{"formula": "silver indium telluride", "sg": "P4/mmm, No. 123", "xc": "GGA-PBE", "ρ_calc [g/cm^3]": 7.123, "mean distance to the closest neighbouring atom [angstrom]": 3.011, "length of lattice vector a [angstrom]": 4.301, "cell length c [angstrom]": 6.022, "shortest Ag nearest-neighbor distance [angstrom]": 3.011, "measured": "AgInTe2 (chalcopyrite, I-42d): density 6.08 g/cm³"}
{"formula": "hafnium tin selenide HfSn3Se8", "sg": "I-42m, No. 121", "xc": "r²SCAN", "ρ_calc [g/cm^3]": 6.263, "mean distance to the closest neighbouring atom [angstrom]": 2.624, "length of lattice vector a [angstrom]": 6.402, "cell length c [angstrom]": 15.09, "Se-site bond length averaged over the 2 nearest neighbours [angstrom]": 2.637}
{"formula": "Ce-Al compound CeAl4", "sg": "I4/mmm, No. 139", "xc": "GGA-PBEsol", "ρ_calc [g/cm^3]": 4.151, "mean distance to the closest neighbouring atom [angstrom]": 2.689, "length of lattice vector a [angstrom]": 4.189, "cell length c [angstrom]": 11.31, "Ce-site bond length averaged over the 16 nearest neighbours [angstrom]": 3.366, "measured": "density 4.253 g/cm³ (tetragonal, X-ray density), a = 4.374, c = 10.12 Å (D1_3 type, body-centred tetragonal, X-ray diffraction)"}
{"formula": "L21 GaMnNi2", "case": "ε_biax = +0.5% in the (001) plane", "xc": "GGA-PBE", "ρ_calc [g/cm^3]": 8.202, "mean distance to the closest neighbouring atom [angstrom]": 2.515, "shortest center-to-vertex distance in the Ga coordination polyhedron [angstrom]": 2.515, "distance from gallium to the furthest atom in its first coordination sphere [angstrom]": 2.515, "lattice strain Δd/d0 of the (001) planes [%]": -0.974, "measured": "unstrained GaMnNi2 (L21, Fm-3m): density 8.13 g/cm³ (293 K, X-ray density from cell 5.827 A, X-ray diffraction)"}
{"formula": "t-hafnium oxide", "xc": "GGA-PBEsol", "ρ_calc [g/cm^3]": 10.80, "mean distance to the closest neighbouring atom [angstrom]": 2.057, "length of lattice vector a [angstrom]": 3.552, "cell length c [angstrom]": 5.131, "Hf-site bond length averaged over the 4 nearest neighbours [angstrom]": 2.057, "measured": "HfO2 (phase not stated): density 10 g/cm³"}
{"formula": "Nb-Co-Pb compound NbCoPb", "sg": "F-43m, No. 216", "case": "ε_biax = +1.5% in the (110) plane", "xc": "GGA-PBEsol", "ρ_calc [g/cm^3]": 11.00, "mean distance to the closest neighbouring atom [angstrom]": 2.576, "shortest center-to-vertex distance in the Nb coordination polyhedron [angstrom]": 2.566, "distance from niobium to the furthest atom in its first coordination sphere [angstrom]": 2.638, "lattice strain Δd/d0 of the (110) planes [%]": -1.439}
{"formula": "hafnium vanadium niobium nitride HfVNbN3", "sg": "Imm2, No. 44", "xc": "GGA-PBEsol", "ρ_calc [g/cm^3]": 9.828, "mean distance to the closest neighbouring atom [angstrom]": 2.116, "length of lattice vector a [angstrom]": 3.058, "cell length b [angstrom]": 4.315, "cell length c [angstrom]": 9.332, "V-site bond length averaged over the 6 nearest neighbours [angstrom]": 2.164}
{"formula": "cesium palladium copper fluoride Cs2PdCuF6", "sg": "Fm-3m, No. 225", "xc": "GGA-PBE", "ρ_calc [g/cm^3]": 5.637, "length of lattice vector a [angstrom]": 8.653, "Cu-site bond length averaged over the 6 nearest neighbours [angstrom]": 2.112}
{"formula": "BeGeSb2", "sg": "P3m1, No. 156", "xc": "GGA-PBEsol", "ρ_calc [g/cm^3]": 5.399, "mean distance to the closest neighbouring atom [angstrom]": 2.492, "length of lattice vector a [angstrom]": 4.118, "cell length c [angstrom]": 6.809, "Sb-site bond length averaged over the 4 nearest neighbours [angstrom]": 2.551}
{"formula": "Ga3PAs2", "sg": "P3m1, No. 156", "xc": "GGA-PBE", "ρ_calc [g/cm^3]": 4.748, "mean distance to the closest neighbouring atom [angstrom]": 2.433, "length of lattice vector a [angstrom]": 4.006, "cell length c [angstrom]": 9.815, "Ga-site bond length averaged over the 4 nearest neighbours [angstrom]": 2.454}
{"formula": "delta-lithium aluminate", "xc": "GGA-PBE", "ρ_calc [g/cm^3]": 3.394, "mean distance to the closest neighbouring atom [angstrom]": 1.916, "length of lattice vector a [angstrom]": 3.910, "cell length c [angstrom]": 8.440, "Al-site bond length averaged over the 6 nearest neighbours [angstrom]": 1.944, "measured": "density 3.51 g/cm³ (δ), a = 3.887, c = 8.3 Å (powder, diffraction)"}
{"formula": "Sn2Si", "sg": "P3m1", "xc": "GGA-PBE", "ρ_calc [g/cm^3]": 4.793, "mean distance to the closest neighbouring atom [angstrom]": 2.649, "length of lattice vector a [angstrom]": 4.400, "cell length c [angstrom]": 21.95, "Sn-site bond length averaged over the 4 nearest neighbours [angstrom]": 2.773}
{"formula": "dinickel germanide", "sg": "P63/mmc, No. 194", "xc": "GGA-PBE", "ρ_calc [g/cm^3]": 8.795, "mean distance to the closest neighbouring atom [angstrom]": 2.401, "length of lattice vector a [angstrom]": 4.030, "cell length c [angstrom]": 5.101, "Ge-site bond length averaged over the 11 nearest neighbours [angstrom]": 2.546, "measured": "a = 3.934, c = 5.056 Å (B8_1)"}
{"formula": "lithium tin molybdenum oxide Li2SnMoO6", "sg": "R3, No. 146", "xc": "GGA-PBEsol", "ρ_calc [g/cm^3]": 4.808, "mean distance to the closest neighbouring atom [angstrom]": 1.942, "length of lattice vector a [angstrom]": 5.237, "cell length c [angstrom]": 14.15, "Sn-site bond length averaged over the 6 nearest neighbours [angstrom]": 2.094}
{"formula": "KO3Cl phase II", "xc": "GGA-PBEsol", "ρ_calc [g/cm^3]": 2.508, "mean distance to the closest neighbouring atom [angstrom]": 1.770, "length of lattice vector a [angstrom]": 5.714, "cell length c [angstrom]": 8.608, "Cl-site bond length averaged over the 3 nearest neighbours [angstrom]": 1.503, "measured": "KO3Cl (P21/m): density 2.3 g/cm³ (293 K, from specific gravity)"}
{"formula": "iridium ruthenium nickel silicide IrRuNi6Si8", "sg": "Pm, No. 6", "xc": "GGA-PBEsol", "ρ_calc [g/cm^3]": 7.323, "mean distance to the closest neighbouring atom [angstrom]": 2.298, "length of lattice vector a [angstrom]": 5.405, "cell length b [angstrom]": 3.099, "cell length c [angstrom]": 11.78, "angle β between the conventional lattice vectors a and c [deg]": 90.00}